DFT results

At the r2SCAN+rVV10 level, the potassium chloride KCl shows a bulk modulus divided by modulus of rigidity of 1.92, a compressional wave velocity of 4.18 km s⁻¹, a shear wave velocity of 2.32 km s⁻¹, a mean sound velocity v_m of 2.58 km s⁻¹, a Debye temperature θ_D of 246 K and a lower limit of lattice thermal conductivity of 0.50 W m⁻¹ K⁻¹. As measured, it has a longitudinal speed of sound of 3.88 km/s (298 K), a transverse speed of sound of 2.17 km/s (from the shear modulus and density) and a Debye temperature of 227 K (from elastic constants at ordinary temperatures).